Computed values

According to SG4, a tungsten-on-titanium substitution in Ti6PdSn (space group No. 200) (substitution level 1/24) (remark: doubtful: it includes the strain energy of another functional's geometry) has a substitution energy of 0.4 eV. At the MS0 level, LaMoO4 (space group No. 141) shows a net magnetic moment of 0.2 μB per atom. At the DFT (r2SCAN) level, Co substituting for Pd in Ba4PdP2 (space group I-42d) (1 in 4) (remark: doubtful) shows a substitution energy of 2.8 eV. According to DFT (r2SCAN), the (11-20) surface of SrCaAu2Sn2 (space group P-3m1) (7.2 Å film) has a work function of 3.8 eV. According to PET-OMat-S+D3(BJ) (machine-learned potential), Y2ZnSnN4 (space group No. 6) has a volume of 16 Å³ per atom. According to DFT (r2SCAN), the (010) facet of ordered In0.25Ga0.25Al0.5N (space group No. 12) (7.5 Å slab) has a mean distance to the nearest neighbour of 1.996 Å, a distance between the film's outermost nuclei of 6.404 Å and a shortest distance between two atoms of 1.883 Å. At the DFT (LDA) level, the (11-20) facet of Sr2AuN (space group No. 160) (7.6 Å slab) (remark: doubtful: the gap is so narrow that the bands may be crossed or inverted) shows a calculated band gap of 0.1 eV. According to DFT (PBEsol), an indium-on-silicon substitution in Fe6CSi2 (space group No. 189) (substitution level 1/6) has a density of states within about 0.4 eV of the Fermi level of 0.791 states/eV per atom, a spin polarisation near the Fermi level of -47.95 %, a net spin moment of the cell of 34.25 μB and a largest spin moment on one atom of 2.171 μB. According to DFT (r2SCAN), the (100) facet of Ba2CdSb2 (space group No. 36) (4.9 Å slab) has an electron affinity of 1.3 eV. At the hybrid DFT (HSE06) level, the (100) facet of YScAs (space group No. 129) (12.2 Å slab) shows a calculated band gap of 0.0 eV. According to DFT (PBEsol), a neutral Ga-on-Mg antisite in MgGa5 (space group R32) (24-atom cell) has a mean outward shift of the defect site's first shell of neighbours of -0.021 Å and a largest shift of a host atom of 0.053 Å. At the DFT (r2SCAN) level, ScRh2Pt (space group No. 123) shows a density of states within about 0.4 eV of the Fermi level of 0.801 states/eV per atom. At the PBEsol+SOC level, Hf substituting for Sc (site 1 of 4) in Sc9ZrIn2 (space group P4/mmm) (1 in 18) shows a substitution energy of 0.0 eV. At the OFR2 level, Sc3WHf3N8 (space group No. 166) (remark: doubtful: it includes the strain energy of another functional's geometry) shows a formation energy of -1.8 eV per atom. At the DFT (r2SCAN) level, a neutral Hg-on-Te antisite (site 4 of 5) in Hg7Se2Te5 (space group Cm) (42-atom cell, from the pure elements) (remark: doubtful) shows a formation energy of 1.7 eV. At the r2SCAN+D3(BJ) level, HfZrTi2S8 (space group P-1) (remark: doubtful) shows a mean electron effective mass of 0.63 electron masses. At the DFT (PBEsol) level, zinc metavanadate (ZnV2O6) (space group No. 5) (remark: doubtful: this method may have relaxed the cell to another structure than the given one) shows a lattice constant a of 9.893 Å, a lattice constant b of 3.606 Å and a lattice constant c of 6.735 Å. At the hybrid DFT (HSE06) level, the (010) facet of BaAg2AlSe4 (space group No. 23) (10.7 Å slab) shows a calculated band gap of 0.0 eV. According to DSH, ZnSiO3 (space group Ibam) has a calculated widest gap near the Fermi level of 8.074 eV and a calculated gap between filled and empty levels of 8.074 eV. In the lab, bulk BaCrO4 (Pnma) shows an optical gap of 2.63 eV (at an unstated temperature). At the DFT (r2SCAN) level, the (110) facet of barium chromate (BaCrO4) (space group No. 141) (8.3 Å slab) shows a calculated band gap of 2.6 eV. In the lab, MnAuSb (F-43m) shows a = 6.374 Å (diffraction). According to DFT (PBEsol), MnAuSb (space group No. 216) has a lattice constant a of 6.338 Å, a density of 9.748 g/cm³, a mean distance to the nearest neighbour of 2.744 Å and a mean distance from Au to its 8 nearest neighbours of 2.744 Å. According to DFT (PBEsol), a neutral native oxygen interstitial in ordered Cd0.5Zn0.5In2O4 (space group No. 12) (pure-element reservoirs, 28-atom supercell) has a formation energy of 1.4 eV. At the DFT (r2SCAN) level, a calcium-on-strontium substitution in SrIn2SnO6 (space group No. 146) (substitution level 1/4) shows a substitution energy of -0.3 eV. At the r2SCAN+rVV10 level, the (10-11) facet of V2WMo2 (space group No. 166) (10.8 Å slab) shows a work function of 3.7 eV. According to OFR2, KMgSbBr5Cl (space group No. 1) (remark: doubtful) has a mean electron effective mass of 1.00 electron masses. At the hybrid DFT (HSE06) level, Mn substituting for Cu in Ni2CuAl3 (space group P4/mmm) (1 in 4) (remark: doubtful) shows a substitution energy of 0.7 eV. According to HISS, the (101) facet of scheelite gadolinium niobate (9.4 Å slab) has an electron affinity of 1.1 eV. At the vdW-DF-C09 level, a neutral Sr vacancy in SrH2S2 (space group P-3m1) (45-atom cell) (remark: doubtful: the moment doesn't fit the electron count, so bands are partly filled on this k-mesh) shows a net spin moment of the cell of 1.457 μB and a largest spin moment on one atom of 0.240 μB. According to DFT (r2SCAN), Mg2HfIn (space group No. 123) has a density of states within about 0.4 eV of the Fermi level of 0.415 states/eV per atom. At the HISS level, the (010) facet of In4HgTe3 (space group No. 13) (8.7 Å slab) shows a calculated band gap of 0.0 eV. According to DFT (PBEsol), ordered Ca2NCl0.5I0.5 (space group No. 166) has an elastic Debye temperature of 398.4 K. According to MACE-MPA-0+D3(BJ) (machine-learned potential), a neutral native hafnium interstitial in ordered HfS0.25Se0.25Te1.5 (space group No. 6) (pure-element reservoirs, 24-atom supercell) has a formation energy of -1.7 eV.